{"compound": "tetragonal CaO₄W", "system": "shear strain of +2.25% between the [001] and [110] directions", "lab value": "unstrained CaO4W (scheelite, I41/a): highest zone-centre phonon = 912 cm⁻¹ (single crystal, Raman, Ag mode)", "method": "r²SCAN", "remark": "without LO-TO splitting", "highest zone-center phonon frequency [cm⁻¹]": 925}
{"compound": "RuAsP", "space_group": "Pmn21", "system": "+1% biaxial strain in the (001) plane", "method": "optB88-vdW", "calculated smallest direct gap [eV]": 0.835}
{"compound": "VMoP2", "space_group": "P-3m1", "method": "optB88-vdW", "formation energy [eV per atom]": -0.72}
{"compound": "zinc-blende BP", "space_group": "F-43m", "system": "-3% biaxial strain in the (110) plane, other dimensions held", "lab value": "unstrained BP (F-43m): band gap = 2.0 eV (300 K)", "method": "BLYP", "calculated band gap [eV]": 1.17}
{"compound": "Ag₃La₂Pt₄Zn", "space_group": "C222, orthorhombic", "system": "+2% (100) biaxial strain, out-of-plane dimension fixed", "method": "r²SCAN", "mean distance to the nearest neighbour [Å]": 2.794, "shortest distance from Zn to its first shell of neighbours [Å]": 2.689, "longest distance from Zn to its first shell of neighbours [Å]": 2.876}
{"compound": "SrGe4Se2S3", "space_group": "Immm", "method": "HSE06", "calculated band gap [eV]": 0.97}
{"compound": "Al₃InN₆Sc₂", "space_group": "P3̄m1, trigonal", "method": "WC", "mean electron effective mass [electron masses]": 0.46}
{"compound": "SiGe2P4", "space_group": "Fd-3m", "method": "MACE-MPA-0 (machine-learned potential)", "bulk modulus [GPa]": 82}
{"compound": "BaIn₂Te₄", "space_group": "Cccm, orthorhombic", "method": "LDA", "remark": "doubtful: it includes the strain energy of another functional's geometry", "formation energy [eV per atom]": -0.73}
{"compound": "As₃CuPb₂", "space_group": "Cc, monoclinic", "method": "MACE-MPA-0 (machine-learned potential)", "formation energy [eV per atom]": 0.10}
{"compound": "MgCdSe2", "space_group": "R3m", "system": "-3.6% uniaxial strain along [0001], other dimensions held", "method": "HSE06", "calculated band gap [eV]": 2.42}
{"compound": "HfNbTa", "space_group": "Imma, orthorhombic", "lab value": "HfNbTa (alloy, Im-3m): Debye temperature = 189 K (calorimetric, relaxation calorimetry)", "method": "PBEsol", "longitudinal speed of sound in a polycrystal [km/s]": 3.993, "transverse speed of sound in a polycrystal [km/s]": 1.614, "elastic Debye temperature [K]": 202.8}
{"compound": "F₆FeNb", "space_group": "Fm3̄m, cubic", "system": "+1% (001) biaxial strain", "lab value": "unstrained F6FeNb (R-3): volume = 14.92 Å³/atom (diffraction)", "method": "r²SCAN", "volume [Å³ per atom]": 16.2}
{"compound": "TiNbCN", "space_group": "Pmma", "method": "r²SCAN", "electron-phonon coupling constant λ": 0.458, "electrons' mean free path at 300 K [nm]": 6.256}
{"compound": "RbBiO2", "space_group": "C2/c", "method": "r2SCAN+D3(BJ)-ATM", "remark": "doubtful: it includes the strain energy of another functional's geometry", "formation energy [eV per atom]": -1.50}
{"compound": "AsBInN", "space_group": "R3m, rhombohedral", "system": "shear strain of +1.5% between the [11̄00] and [0001] directions", "method": "r²SCAN", "density of states within about 0.2 eV of the Fermi level [states/eV per atom]": 0.028, "energy relative to the unstrained cell [meV/atom]": 0.495, "shear stress [GPa]": 0.705}